Computed values

1. aragonite calcium carbonate: r2SCAN+D3 cell volume per atom 11.1 A^3/atom; vs expt.: volume 12.52 Å³/atom (diffraction)
2. LaOs2 [P63/mmc]: rev-vdW-DF2 net magnetization 0.00 Bohr magnetons per atom
3. C14 Laves phase Fe2Ta: revTPSS net magnetization 0.29 Bohr magnetons per atom
4. post-perovskite PtCaO3: RPBE ΔHf -1.40 eV/atom
5. olivine-type cadmium orthogermanate, structure from r2SCAN relaxation: QSGW calculated bandgap energy 4.71 eV; vs expt.: band gap 3.15 eV (indirect)
6. thorium oxytelluride (ThOTe) [No. 129], structure from r2SCAN relaxation: HSE06 with spin-orbit coupling (remark: it relaxed far from the starting structure) calculated minimum direct energy gap 1.06 eV; vs expt.: optical gap 1.45 eV (at an unstated temperature, by optical absorption, on a single crystal)
7. BaV2O6·H2O [P212121]: BEEF-vdW cell volume per atom 14.7 A^3/atom
8. L10 HgPt: r2SCAN+rVV10 ΔHf -0.04 eV/atom
9. potassium triniobate (KNb3O8) [No. 63]: optB88-vdW unit-cell parameter a 3.816 Å, lattice parameter b 21.288 Å, c-axis lattice parameter 8.974 Å; vs expt.: a = 3.799, b = 21.16, c = 8.903 Å (diffraction, on the paper's own axes)
10. La3Ni [Pnma]: revPBE cell volume per atom 31.4 A^3/atom
11. CsOH [Cmc21]: LAK ΔHf -1.45 eV/atom; vs expt.: CsOH (Cmcm): formation enthalpy -417 kJ/mol (298 K)
12. alpha-samarium: RPBE (remark: 4f moments left out) spin moment of samarium 0.00 μB; vs expt.: ordered moment 0.1 μB (rhombohedral, for Sm)